Benchmark for C6H3ONCl4 (P-1)

### Volume
| source | value | notes |
|---|---|---|
| r2SCAN+rVV10 | 14.69 Å³/atom | calculated |
| lab | 15.22 Å³/atom | 100 K, diffraction |